Calculated properties

PET-OMAD-S+D3(BJ) (machine-learned potential) gives GaAlIn2Se4 (Cm, no. 8) (remark: doubtful: it relaxed to a cell whose proportions differ from the given one's by over 8%) a Hill-averaged shear modulus G_H of 16.18 GPa, a VRH Young's modulus of 41.29 GPa, a Γ-point frequency of the computational cell's topmost phonon branch of 393.4 1/cm, an enthalpy of mixing ΔH_mix from the Cm end members InAlSe2 and InGaSe2 of 0.419 meV per atom, a Poisson's ratio ν_H in the Hill approximation of 0.276 and a polycrystalline longitudinal sound velocity of 3.051 km/s.
PET-OMat-S+D3(BJ) (machine-learned potential) gives Ba3SrBi2In2S10 (Cm) a Hill-averaged shear modulus G_H of 23.04 GPa, a VRH Young's modulus of 58.86 GPa, a Γ-point frequency of the computational cell's topmost phonon branch of 336.7 1/cm, an enthalpy of mixing ΔH_mix from the Cmc21 end members Ba2BiInS5 and Sr2BiInS5 of 0.767 meV per atom, a Poisson's ratio ν_H in the Hill approximation of 0.277 and a polycrystalline longitudinal sound velocity of 3.819 km/s.
PET-OMAD-S (machine-learned potential) predicts that CuWHf2 (P4/mmm, no. 123) has a Hill-averaged shear modulus G_H of 42.64 GPa, a VRH Young's modulus of 115.9 GPa, a second-order elastic constant C11 of 180.7 GPa, a second-order elastic constant C12 of 139.6 GPa, a second-order elastic constant C13 of 107.9 GPa and a second-order elastic constant C33 of 170.0 GPa.
DFT-LDA predicts that RbCO3 (R-3c, no. 167) has a Hill-averaged shear modulus G_H of 5.07 GPa, a VRH Young's modulus of 13.82 GPa, a second-order elastic constant C11 of 38.10 GPa, a second-order elastic constant C12 of 18.72 GPa, a second-order elastic constant C13 of 18.49 GPa and a second-order elastic constant C33 of 14.36 GPa.
PET-OMat-S (machine-learned potential) gives ScNb2Mg (P4/mmm) a Hill-averaged shear modulus G_H of 23.00 GPa, a VRH Young's modulus of 63.79 GPa, a second-order elastic constant C11 of 107.5 GPa, a second-order elastic constant C12 of 105.6 GPa, a second-order elastic constant C13 of 75.03 GPa and a second-order elastic constant C33 of 121.0 GPa.
SevenNet-0 (machine-learned potential) gives SnTi2PbO6 (Amm2, no. 38) a Hill-averaged shear modulus G_H of 33.10 GPa, a VRH Young's modulus of 83.44 GPa, a Poisson's ratio ν_H in the Hill approximation of 0.260, a polycrystalline longitudinal sound velocity of 4.114 km/s, a transverse sound velocity v_t of the polycrystalline aggregate of 2.342 km/s and an elastic Debye temperature θ_D of 319.7 K.
DFT-LDA predicts that Ca2AsI (R-3m, no. 166) has a Hill-averaged shear modulus G_H of 23.76 GPa, a VRH Young's modulus of 59.02 GPa, a second-order elastic constant C11 of 76.80 GPa, a second-order elastic constant C12 of 22.42 GPa and a second-order elastic constant C13 of 22.56 GPa.
PET-OMat-S (machine-learned potential) predicts that Al3PAsSb (C222, no. 21) has a Hill-averaged shear modulus G_H of 36.65 GPa, a VRH Young's modulus of 92.29 GPa, a Poisson's ratio ν_H in the Hill approximation of 0.259, a theoretical Vickers hardness (H_v, empirical model) of 5.534 GPa, a polycrystalline longitudinal sound velocity of 5.701 km/s and a transverse sound velocity v_t of the polycrystalline aggregate of 3.251 km/s.
PET-OMat-S (machine-learned potential) predicts that SnCuNi2 (I4/mmm, no. 139) has a Hill-averaged shear modulus G_H of 45.83 GPa, a VRH Young's modulus of 124.7 GPa, a second-order elastic constant C11 of 209.2 GPa, a second-order elastic constant C12 of 96.38 GPa, a second-order elastic constant C13 of 140.3 GPa and a second-order elastic constant C33 of 171.6 GPa.
DFT (PBEsol) gives NiAs-type MgSe a Hill-averaged shear modulus G_H of 35.19 GPa, a VRH Young's modulus of 89.34 GPa, a second-order elastic constant C11 of 113.3 GPa, a second-order elastic constant C12 of 46.78 GPa and a second-order elastic constant C13 of 29.91 GPa.
MACE-MPA-0 (machine-learned potential) predicts that Sn2CuBeAs4 (I-42m, no. 121) has a Hill-averaged shear modulus G_H of 27.22 GPa, a VRH Young's modulus of 71.19 GPa, a second-order elastic constant C11 of 85.08 GPa, a second-order elastic constant C12 of 52.86 GPa, a second-order elastic constant C13 of 48.35 GPa and a second-order elastic constant C33 of 86.00 GPa.
PET-OMAD-S (machine-learned potential) predicts that PtRuW2 (P4/mmm, no. 123) has a Hill-averaged shear modulus G_H of 162.4 GPa, a VRH Young's modulus of 413.7 GPa, a second-order elastic constant C11 of 437.5 GPa, a second-order elastic constant C12 of 268.8 GPa, a second-order elastic constant C13 of 205.6 GPa and a second-order elastic constant C33 of 512.2 GPa.
MACE-MPA-0 (machine-learned potential) predicts that ZrTi3N4O2 (Cm) has a Hill-averaged shear modulus G_H of 78.23 GPa, a VRH Young's modulus of 197.4 GPa, a Γ-point frequency of the computational cell's topmost phonon branch of 622.1 1/cm, a Poisson's ratio ν_H in the Hill approximation of 0.262, a polycrystalline longitudinal sound velocity of 7.342 km/s and a transverse sound velocity v_t of the polycrystalline aggregate of 4.170 km/s.
Measurements on AlYO3 (Pnma) find a longitudinal speed of sound of 8.127 km/s (isotropic value from measured K). Measurements on AlYO3 (perovskite structure, Pnma) find a transverse speed of sound of 4.57 km/s (polycrystal). SevenNet-0 (machine-learned potential) predicts that AlYO3 (Imma, no. 74) has a Hill-averaged shear modulus G_H of 86.46 GPa, a VRH Young's modulus of 223.9 GPa, a Γ-point frequency of the computational cell's topmost phonon branch of 734.7 1/cm, a Poisson's ratio ν_H in the Hill approximation of 0.295, a polycrystalline longitudinal sound velocity of 7.551 km/s and a transverse sound velocity v_t of the polycrystalline aggregate of 4.072 km/s.
PET-MAD-S 1.6 (machine-learned potential) predicts that Cd2Hg2S3Se (Pmm2) has a Hill-averaged shear modulus G_H of 13.25 GPa, a VRH Young's modulus of 36.75 GPa, a Poisson's ratio ν_H in the Hill approximation of 0.387, a polycrystalline longitudinal sound velocity of 3.390 km/s, a transverse sound velocity v_t of the polycrystalline aggregate of 1.456 km/s and an elastic Debye temperature θ_D of 164.1 K.
HSE06 hybrid DFT predicts that Ba2La2O2Se2S (C2/m) has a Hill-averaged shear modulus G_H of 22.97 GPa, a VRH Young's modulus of 58.93 GPa, a Γ-point frequency of the computational cell's topmost phonon branch of 531.9 1/cm, an enthalpy of mixing ΔH_mix from the C2/m end members Ba2La2O2S3 and Ba2La2O2Se3 of -13.69 meV per atom, a Poisson's ratio ν_H in the Hill approximation of 0.283 and a polycrystalline longitudinal sound velocity of 3.797 km/s.
EAM (force field) gives PtAg5 (P-6m2) a Hill-averaged shear modulus G_H of 37.95 GPa, a VRH Young's modulus of 103.2 GPa, an energy relative to the P-62m phase of -110.7 meV per atom, a Poisson's ratio ν_H in the Hill approximation of 0.359, a polycrystalline longitudinal sound velocity of 3.743 km/s and a transverse sound velocity v_t of the polycrystalline aggregate of 1.756 km/s.
GFN1-xTB (tight binding) gives ordered In0.8Al0.2N (I-4m2, no. 119) a Hill-averaged shear modulus G_H of 32.36 GPa, a VRH Young's modulus of 85.61 GPa, a second-order elastic constant C11 of 133.1 GPa, a second-order elastic constant C12 of 51.41 GPa, a second-order elastic constant C13 of 63.91 GPa and a second-order elastic constant C33 of 102.6 GPa.
PET-OMAD-S (machine-learned potential) predicts that VZr3C4 (Cmmm, no. 65) has a Hill-averaged shear modulus G_H of 164.7 GPa, a VRH Young's modulus of 400.1 GPa, a Poisson's ratio ν_H in the Hill approximation of 0.215, a polycrystalline longitudinal sound velocity of 8.266 km/s, a transverse sound velocity v_t of the polycrystalline aggregate of 4.983 km/s and an elastic Debye temperature θ_D of 723.4 K.
PET-OMat-S (machine-learned potential) predicts that Ga2MgGeN4 (I-42m, no. 121) has a Hill-averaged shear modulus G_H of 93.90 GPa, a VRH Young's modulus of 234.3 GPa, a second-order elastic constant C11 of 238.8 GPa, a second-order elastic constant C12 of 108.5 GPa, a second-order elastic constant C13 of 120.9 GPa and a second-order elastic constant C33 of 216.4 GPa.
MACE-MPA-0 (machine-learned potential) gives VNb3Ta2C6 (P3m1, no. 156) a Hill-averaged shear modulus G_H of 189.5 GPa, a VRH Young's modulus of 477.8 GPa, a second-order elastic constant C11 of 577.9 GPa, a second-order elastic constant C12 of 195.1 GPa, a second-order elastic constant C13 of 229.5 GPa and a second-order elastic constant C33 of 529.9 GPa.
SevenNet-l3i5 (machine-learned potential) predicts that In3TeSeS (P3m1, no. 156) (remark: doubtful: it relaxed to a cell whose proportions differ from the given one's by over 8%) has a Hill-averaged shear modulus G_H of 14.46 GPa, a VRH Young's modulus of 37.39 GPa, a second-order elastic constant C11 of 57.07 GPa, a second-order elastic constant C12 of 23.01 GPa, a second-order elastic constant C13 of 21.85 GPa and a second-order elastic constant C33 of 33.46 GPa.
MACE-MPA-0 (machine-learned potential) gives LiBaSH (P4/nmm) a Hill-averaged shear modulus G_H of 10.95 GPa, a VRH Young's modulus of 29.41 GPa, a second-order elastic constant C11 of 62.27 GPa, a second-order elastic constant C12 of 56.75 GPa, a second-order elastic constant C13 of 1.45 GPa and a second-order elastic constant C33 of 54.58 GPa.
DFT (PBEsol) gives Sn3PbSe2S2 (Cmmm, no. 65) a Hill-averaged shear modulus G_H of 32.06 GPa, a VRH Young's modulus of 81.17 GPa, a Γ-point frequency of the computational cell's topmost phonon branch of 204.6 1/cm, a Poisson's ratio ν_H in the Hill approximation of 0.266, a polycrystalline longitudinal sound velocity of 3.968 km/s and a transverse sound velocity v_t of the polycrystalline aggregate of 2.240 km/s.
DFT (PBEsol) predicts that Al7NP3As3 (R3m, no. 160) has a Hill-averaged shear modulus G_H of 24.97 GPa, a VRH Young's modulus of 68.21 GPa, a second-order elastic constant C11 of 110.8 GPa, a second-order elastic constant C12 of 87.93 GPa and a second-order elastic constant C13 of 48.14 GPa.
GFN1-xTB (tight binding) predicts that ordered Sn0.125Si0.875C (F-43m, no. 216) has a Hill-averaged shear modulus G_H of 126.7 GPa, a VRH Young's modulus of 313.2 GPa, a second-order elastic constant C11 of 313.0 GPa, a second-order elastic constant C12 of 139.8 GPa and a second-order elastic constant C44 of 163.6 GPa.
DFT (PBEsol) gives SrCs2F4 (I4/mmm, no. 139) a Hill-averaged shear modulus G_H of 14.19 GPa, a VRH Young's modulus of 37.30 GPa, a second-order elastic constant C11 of 70.68 GPa, a second-order elastic constant C12 of 11.51 GPa and a second-order elastic constant C13 of 18.67 GPa.
MACE-MPA-0 (machine-learned potential) predicts that PbInO3 (P-31m, no. 162) has a Hill-averaged shear modulus G_H of 23.51 GPa, a VRH Young's modulus of 60.72 GPa, a second-order elastic constant C11 of 120.2 GPa, a second-order elastic constant C12 of 41.73 GPa, a second-order elastic constant C13 of 20.87 GPa and a second-order elastic constant C33 of 61.12 GPa.
MACE-MPA-0 (machine-learned potential) predicts that Al3CuNiPt (P3m1, no. 156) has a Hill-averaged shear modulus G_H of 34.14 GPa, a VRH Young's modulus of 95.59 GPa, a second-order elastic constant C11 of 242.3 GPa, a second-order elastic constant C12 of 128.7 GPa, a second-order elastic constant C13 of 103.7 GPa and a second-order elastic constant C33 of 276.0 GPa.
DFT (PBEsol) gives Sn2Pb2SeTe3 (R3m, no. 160) a Hill-averaged shear modulus G_H of 29.35 GPa, a VRH Young's modulus of 73.05 GPa, a second-order elastic constant C11 of 85.31 GPa, a second-order elastic constant C12 of 21.46 GPa, a second-order elastic constant C13 of 36.55 GPa and a second-order elastic constant C33 of 68.81 GPa.
DFT (PBEsol) gives MoTi3N2 (Imm2, no. 44) a Hill-averaged shear modulus G_H of 88.51 GPa, a VRH Young's modulus of 231.8 GPa, a ħω_p (directional average) of 3.068 eV, an orientationally averaged ρλ figure of merit of 14.47 10⁻¹⁶ Ω m², a Poisson's ratio ν_H in the Hill approximation of 0.309 and a polycrystalline longitudinal sound velocity of 7.264 km/s.
SevenNet-0 (machine-learned potential) gives IrNaRb2O6 (Fm-3m, no. 225) a Hill-averaged shear modulus G_H of 17.31 GPa, a VRH Young's modulus of 45.14 GPa, a second-order elastic constant C11 of 61.37 GPa, a second-order elastic constant C12 of 26.89 GPa, a second-order elastic constant C44 of 17.36 GPa and a Poisson's ratio ν_H in the Hill approximation of 0.304.